Simulation summary

Au₃CsTe₂ [P3̄m1] by MACE-MPA-0 (machine-learned potential) (remark: doubtful: it relaxed to a cell whose proportions differ from the given one's by over 8%; without LO-TO splitting) → ω_max(Γ) 208 cm⁻¹
Ba₂CN₂O [R3̄m] by DFT-PBEsol → electron band mass 0.85 mₑ
AgCuFr₂SO₃ [Cm] by DFT-PBEsol → mean atomic volume 27 A^3/atom
GaHgPdBa [R3m] by N12 (remark: without LO-TO splitting) → ω_max(Γ) 158 cm⁻¹
GaIn₄P₅ [I4̄] by DFT-PBEsol (remark: doubtful) → total (electronic + ionic) dielectric constant 14
In2Ga2Se3Te [Cm], +2% biaxial strain in the (100) plane, other dimensions held by HSE06+D3(BJ) → lowest optical-branch frequency at the BZ center (negative for an imaginary mode) 45.08 cm⁻¹
Mo₃TaHf₂ [P4mm] by PET-OMat-S (machine-learned potential) → compression modulus 168 GPa
Cu3PS4 [P-43m] by DFT (LDA) → formation energy from the elements -0.4 eV/atom
CsRb2AsF6 [R3], on the lattice of CsRb2SbF6 by CAM-B3LYP (remark: without LO-TO splitting) → ω_max(Γ) 522 cm⁻¹
SrMgZnAl2 [Imm2] by DFT-PBEsol (remark: without LO-TO splitting) → ω_max(Γ) 296 cm⁻¹
Mg₂SiO₄ [P3̄m1] by HSE12 → calculated band gap Eg 7.2 eV [expt.: Mg2SiO4 (forsterite, Pnma): band gap = 8.7 eV (300 K, normal-incidence specular reflectance)]
zincblende MgSe, (001) plane strained biaxially by +3% by PET-OMat-S (machine-learned potential) → mean atomic volume 27 A^3/atom
CuKO [Cmcm] by r²SCAN+D3(BJ)-ATM → total (electronic + ionic) dielectric constant 9
NiAsSe [Pmn2₁] by optPBE-vdW → electronic DOS in a window of about ±0.4 eV centered on the Fermi energy 0.519 states/eV per atom
KSeO₂Br [P2₁/m] by DFT-HSE06 → lowest optical-branch frequency at the BZ center (negative for an imaginary mode) 27.30 cm⁻¹
SnCu₂Te₃ [Imm2], biaxially strained by +3% in the (010) plane, cell otherwise fixed by HSE12s (remark: doubtful) → calculated direct band gap 0.309 eV
cubic TaKO₃, relaxed from Pm-3m by DFT (LDA) (remark: without LO-TO splitting) → ω_max(Γ) 564 cm⁻¹ [expt.: highest zone-centre phonon = 546 cm⁻¹ (single crystal, 300 K, hyper-Raman scattering)]
WV₅N₆ [P6̄2m] by DFT (LDA) → mean atomic volume 8 A^3/atom
BaLaCuO4 [I4mm] by WC → electronic DOS in a window of about ±0.2 eV centered on the Fermi energy 0.270 states/eV per atom
Ag₅Pt [Cmmm] by DFT-PBEsol → lowest optical-branch frequency at the BZ center (negative for an imaginary mode) 98.64 cm⁻¹
Ir2Cu [I4/mmm] by DFT-PBEsol → lowest optical-branch frequency at the BZ center (negative for an imaginary mode) 144.4 cm⁻¹, basal-plane ρe-ph at room temperature 12.37 μΩ-cm, c-axis electron-phonon resistivity at room temperature 10.67 μΩ-cm, electron-phonon coupling strength λ 0.364, electronic mean free path ℓ at room temperature 6.955 nm
orthorhombic PbCsBr₃ [Pnma], uniaxial strain ∥ [010]: +1.6%, transverse dimensions constant by DFT-r2SCAN → calculated direct band gap 3.364 eV
Rh₃IrYCa [R3m], [0001]–[11̄00] shear strain: +1.2% by CHGNet 0.3.0 (machine-learned potential) (remark: without LO-TO splitting) → ω_max(Γ) 203 cm⁻¹
Pb₄SSeTe₂ [P3m1] by DFT-r2SCAN → formation energy from the elements -0.4 eV/atom
La2AlSi [Amm2] by DFT-PBEsol → ρ(300 K) 76 μΩ-cm
Bi₃In₃Cd₃SeS₂ [Cm] by DFT-PBEsol → calculated band gap Eg 0.0 eV
HgLiI₃ [C2/m] by PET-OMat-S (machine-learned potential) → mean atomic volume 38 A^3/atom
SrCa3S4 [P4/mmm] by vdW-DF → calculated direct band gap 2.643 eV
SnMn₂Te₄ [Cmmm] by PBEsol+SOC (remark: not the ground state) → electronic DOS in a window of about ±0.2 eV centered on the Fermi energy 0.396 states/eV per atom, largest single-site spin moment (m_max) 4.030 μB, maximum absolute m_orb over all atomic sites 0.051 μB
Rb2NaBaF6 [Fm-3m] by LAK → calculated band gap Eg 0.0 eV
Mo₃S₃Se₂Te [Cm], (001) plane strained biaxially by +1.5% by rVV10 → mean atomic volume 21 A^3/atom
NbTl₂KSe₄ [I4̄2m] by DFT-PBEsol → harmonic mean of the directional hole effective masses 0.478 mₑ, modulus of rigidity (Hill average) 5.15 GPa, Young's modulus (Voigt–Reuss–Hill average) 14.30 GPa, elastic stiffness coefficient c11 53.45 GPa, elastic stiffness coefficient c12 9.87 GPa